Computed values

Ga3AlP2As2 in Cmm2, No. 35
functional: r2SCAN
lattice parameter a: 7.863 Å
b: 7.867 Å
length of lattice vector c: 5.569 Å

HfTa2Cr8Al in P3m1, No. 156
functional: r2SCAN
lattice parameter a: 4.866 Å
length of lattice vector c: 7.979 Å

8H-CdI2 in P3m1, Se substituting for I (site 2 of 8), 1 in 24
functional: r²SCAN+D3(BJ)
lattice parameter a: 4.258 Å
length of lattice vector c: 27.51 Å
mean distance between the dopant and its 3 nearest neighbours: 2.728 Å
ΔV_atom/V_atom: -0.568 %

MnAl in P4/mmm, Sb substituting for Al, 1 in 16
functional: PBEsol
lattice parameter a: 2.728 Å
length of lattice vector c: 3.482 Å
mean distance between the dopant and its 12 nearest neighbours: 2.688 Å
ΔV_atom/V_atom: 1.728 %

Ti4C2SbP in P-6m2, No. 187
functional: r2SCAN
lattice parameter a: 3.208 Å
length of lattice vector c: 12.33 Å
theoretical density: 5.566 g/cm³
avg. NN distance r_NN: 2.296 Å
minimum distance between any two atoms: 2.147 Å

HfSe3 (hafnium triselenide) in P2_1/m, No. 11, substitutional Cu impurity at the Se site (Cu_Se) (site 1 of 3), 1 in 24
functional: r²SCAN+D3(BJ)
lattice parameter a: 5.272 Å
b: 3.726 Å
length of lattice vector c: 9.464 Å
average nearest-neighbor distance at the doped site: 2.400 Å
ΔV_atom/V_atom: -2.533 %

ZnSe (zinc monoselenide), substitutional Ca impurity at the Zn site (Ca_Zn), 1 in 16
functional: r2SCAN
lattice parameter a: 5.720 Å
mean distance between the dopant and its 4 nearest neighbours: 2.756 Å
ΔV_atom/V_atom: 2.929 %

NaAgO in Cmme, No. 67
functional: r2SCAN
lattice parameter a: 5.639 Å
b: 6.115 Å
length of lattice vector c: 5.315 Å

OsClBr3 in Cc, Nb substituting for Os, 1 in 6
functional: r²SCAN+rVV10
lattice parameter a: 7.232 Å
b: 14.35 Å
length of lattice vector c: 6.194 Å
mean distance between the dopant and its 6 nearest neighbours: 2.539 Å
ΔV_atom/V_atom: 0.297 %

PtNb2S6 in C2/m, No. 12
functional: r²SCAN+D3(BJ)
lattice parameter a: 11.84 Å
b: 3.271 Å
length of lattice vector c: 9.916 Å
theoretical density: 5.506 g/cm³
avg. NN distance r_NN: 2.396 Å
lattice parameter β (conventional cell): 115.8 degrees

Sr3PtPd8 in C2/m, No. 12, substitutional Ag impurity at the Pd site (Ag_Pd) (7-fold site), 1 in 24
functional: r2SCAN
lattice parameter a: 9.473 Å
b: 5.484 Å
length of lattice vector c: 9.509 Å
mean distance between the dopant and its 7 nearest neighbours: 2.761 Å
ΔV_atom/V_atom: 0.563 %

Y8BTe4S3 in R-3m, Se substituting for S, 1 in 6
functional: r2SCAN
lattice parameter a: 8.147 Å
length of lattice vector c: 21.02 Å
mean distance between the dopant and its 6 nearest neighbours: 2.863 Å
ΔV_atom/V_atom: 0.840 %

Sr3Fe3Si2NbO14 in P321, No. 150, substitutional In impurity at the Si site (In_Si), 1 in 6
functional: r2SCAN
remark: not the ground state
lattice parameter a: 8.290 Å
length of lattice vector c: 5.173 Å
mean distance between the dopant and its 4 nearest neighbours: 2.044 Å
ΔV_atom/V_atom: -0.022 %

Na3Ca2TaO6 in Fddd, No. 70
functional: HSE06
lattice parameter a: 6.586 Å
b: 9.493 Å
length of lattice vector c: 19.61 Å
theoretical density: 4.617 g/cm³
avg. NN distance r_NN: 2.154 Å
minimum distance between any two atoms: 2.005 Å
measured: a = 6.595, b = 9.493, c = 19.64 Å (298 K, diffraction, on the paper's own axes)

LaYO3 (lanthanum yttriate) in P6/mmm, No. 191
functional: r2SCAN
lattice parameter a: 6.125 Å
length of lattice vector c: 6.340 Å

V3WAl2C2 in P3m1, No. 156
functional: r2SCAN
lattice parameter a: 2.921 Å
length of lattice vector c: 13.21 Å

SrCuInS3 in Cmcm, No. 63, substitutional Te impurity at the S site (Te_S) (6-fold site), 1 in 18
functional: r2SCAN
lattice parameter a: 3.910 Å
b: 12.87 Å
length of lattice vector c: 10.22 Å
mean distance between the dopant and its 2 nearest neighbours: 2.587 Å
ΔV_atom/V_atom: 2.837 %

T′-phase lanthanum copper oxide
functional: PBEsol
lattice parameter a: 3.961 Å
length of lattice vector c: 12.49 Å
theoretical density: 6.868 g/cm³
avg. NN distance r_NN: 2.193 Å
average bond length from La to its 4 closest atoms: 2.353 Å
measured: a = 3.814, c = 13.15 Å (tetragonal, tetragonal approximation of orthorhombic structure); La2CuO4 (Cmce): density 7.03 g/cm³ (single crystal, annealed in N2)

VAl2 in Fddd, No. 70, substitutional Zn impurity at the Al site (Zn_Al) (next to 8 Al and 4 V), 1 in 32
functional: r2SCAN
lattice parameter a: 5.395 Å
b: 5.395 Å
length of lattice vector c: 23.65 Å
mean distance between the dopant and its 12 nearest neighbours: 2.710 Å
ΔV_atom/V_atom: -0.239 %

SnCuCr4Se8 in I-4m2, No. 119
functional: PBEsol
lattice parameter a: 7.452 Å
length of lattice vector c: 10.54 Å

PtAgO2 in C2/m, No. 12, substitutional Ir impurity at the Pt site (Ir_Pt), 1 in 6
functional: r2SCAN
lattice parameter a: 10.61 Å
b: 3.086 Å
length of lattice vector c: 6.458 Å
mean distance between the dopant and its 5 nearest neighbours: 2.046 Å
ΔV_atom/V_atom: -0.025 %

In3Ga2AlAs6 in Pmm2, No. 25
functional: r2SCAN
lattice parameter a: 4.156 Å
b: 12.47 Å
length of lattice vector c: 5.906 Å

Ta2NbW3C6 in Cm
functional: r2SCAN
lattice parameter a: 5.963 Å
b: 5.719 Å
length of lattice vector c: 7.869 Å

SnGe10Si in P3m1, No. 156
functional: r2SCAN
lattice parameter a: 4.052 Å
length of lattice vector c: 19.88 Å